DFT results

Zr6NiTe2 in P-62m, Hf substituting for Zr (14-fold site), 8.33% Hf
functional: AM05
DOS within ~0.4 eV of EF: 0.680 states/eV per atom

Cl2CsI (11-20) surface in R-3m, 15.0 Å film
functional: LDA
electron affinity (EA): 3.83 eV

AsIn3NSb in P3m1, neutral In vacancy defect (v_{In}) (next to 1 As and 3 Sb), 24-atom cell
functional: PBE
average outward breathing displacement of the defect's nearest neighbours: -0.480 angstrom
largest host-atom relaxation distance: 0.548 angstrom

CaMn2Sb2 in P-3m1, under -2.4% of biaxial strain in the (0001) plane (on the ordered crystal's own axes)
functional: PBEsol
maximum site-projected spin moment: 3.553 Bohr magnetons
measured: unstrained CaMn2Sb2 (P-3m1): ordered moment 3.46 μB (for Mn, neutron diffraction)

Cd6S5Se in P31m
functional: r2SCAN+rVV10+SOC
remark: doubtful: it includes the strain energy of another functional's geometry
energy relative to the composition-weighted average of CdSe and CdS in their P63mc forms: 1.725 meV/atom

NbO4Y in P21
functional: PBE
harmonic mean of the directional hole effective masses: 2.009 mₑ
Voigt–Reuss–Hill shear modulus: 71.14 GPa
isotropic Young's modulus in the Voigt–Reuss–Hill (VRH) scheme: 181.4 GPa

A15 Zr3Sn in Pm-3n, W substituting for Zr, 1 in 24
functional: WC
remark: doubtful: it includes the strain energy of another functional's geometry
ΔE_sub: 1.34 eV

BiSe4Ta in Cm, 2D sheet, 1 layer
functional: LDA
electron work function: 5.72 eV

AlGa2P3, (010)-oriented slab, about 12 Å thick ({110} on the underlying cubic axes), with N for the outermost P
functional: PBE
nearest-neighbor distance averaged over all atoms: 2.152 angstrom
out-of-plane distance between the outermost atoms: 8.684 angstrom
distance from a substituent to the closest unsubstituted atom of the slab: 1.853 angstrom

AuMg5 (10-10) surface in R32, 4.6 Å film
functional: LDA
calculated bandgap energy: 0.00 eV

bcc Fe (001) surface, 4.3 Å film
functional: PBEsol
electron work function: 3.94 eV
measured: work function 4.68 eV (bcc, single crystal, (001) face)

YLu3Ni4Sb4 in P-43m
functional: r²SCAN
heat of formation: -0.97 eV atom⁻¹